1. CaMg3Ge8O20 (Pm): SevenNet-0 (machine-learned potential) formation energy -1.98 eV/atom
2. ordered Mo2.5W0.5Si (No. 115): r2SCAN-L formation energy -0.22 eV/atom
3. Zr5Fe4Co (No. 123): DFT-r2SCAN formation energy -0.09 eV/atom
4. Mo2VS3Se3 (No. 8), nanosheet, 1 layer thick: r2SCAN+D3(BJ) formation energy -0.81 eV/atom
5. thallium fluoride (No. 59): DFT-HSE06 formation energy -1.77 eV/atom; vs measured: TlF (Pbcm): formation enthalpy -324.7 kJ/mol (298 K)
6. In2AlGaSe3Te (Pm): MACE-MPA-0+D3(BJ) (machine-learned potential) formation energy -0.49 eV/atom
7. ordered CdHf0.5Ti0.5O3 (No. 146): DFT-HSE06 formation energy -2.54 eV/atom
8. Nb2WSi2 (No. 127): DFT-r2SCAN formation energy -0.53 eV/atom
9. GaAl3InBP6 (Cm): PET-MAD-S 1.6+D3(BJ) (machine-learned potential) formation energy -0.43 eV/atom
10. Hf2Nb2TiC5 (No. 166): PET-OMAD-S (machine-learned potential) formation energy -0.85 eV/atom
11. CsK2Cr3Te6 (No. 12): DFT-PBEsol formation energy -0.49 eV/atom
12. Pt2Al3 (No. 164): r2SCAN+rVV10 (remark: doubtful: it includes the strain energy of another functional's geometry) formation energy -1.08 eV/atom; vs measured: formation enthalpy -475 kJ/mol (quoted from the de Boer and Pretorius compilations)
13. Sr3Pd3Ga2Sn (No. 38): PET-OMAD-S (machine-learned potential) formation energy -0.64 eV/atom
14. KRbCoF6 (No. 216): DFT-r2SCAN formation energy -2.49 eV/atom
15. CoNiInSb (No. 4): DFT-PBEsol formation energy 0.03 eV/atom
16. Hf3SiN (No. 63): PET-MAD-S 1.6 (machine-learned potential) formation energy -1.25 eV/atom
17. ordered CdS0.6Se0.2Te0.2 (No. 44): MACE-MPA-0+D3(BJ) (machine-learned potential) formation energy -0.58 eV/atom
18. BeMgGe2N4 (No. 40): vdW-DF2 (remark: doubtful: it includes the strain energy of another functional's geometry) formation energy -0.44 eV/atom
19. Ba2LaAu (No. 99): WC (remark: doubtful: it includes the strain energy of another functional's geometry) formation energy -0.22 eV/atom
20. Ca2MnRe3O16 (No. 8): r2SCAN+rVV10 formation energy -2.03 eV/atom
21. CaBiBS4 (No. 12), nanosheet, 1 layer thick: PET-OMat-S+D3(BJ) (machine-learned potential) formation energy -0.89 eV/atom
22. Cd3ZnS3Te (Cm): DFT-r2SCAN formation energy -0.73 eV/atom
23. MgTiIrGa (No. 216): DFT (LDA) (remark: doubtful: it includes the strain energy of another functional's geometry) formation energy -0.60 eV/atom
24. TaW2SnS8 (No. 8), nanosheet, 1 layer thick: mBEEF (remark: doubtful: it includes the strain energy of another functional's geometry) formation energy -0.59 eV/atom
25. TiV2Sn (No. 131): DFT-PBEsol formation energy -0.16 eV/atom
26. VMo4 (No. 166): DFT-r2SCAN formation energy -0.09 eV/atom
27. Ca2Ti2SO5 (Fmm2): BEEF-vdW (remark: doubtful: it includes the strain energy of another functional's geometry) formation energy -2.94 eV/atom
28. ordered Cs0.25K0.25Rb0.5CaAs (No. 107): AM05 (remark: doubtful: it includes the strain energy of another functional's geometry) formation energy -0.93 eV/atom
29. Ba5Sr4Mg (No. 123): DFT-PBEsol formation energy 0.00 eV/atom
30. ordered Sn0.5Ge0.5Te (No. 26), nanosheet, 1 layer thick: DFT (LDA) (remark: doubtful: it includes the strain energy of another functional's geometry) formation energy 0.01 eV/atom
31. PbZnTe2 (No. 160): rVV10 formation energy -0.23 eV/atom
32. Au2In2Bi (No. 36): N12 (remark: doubtful: it includes the strain energy of another functional's geometry) formation energy -0.09 eV/atom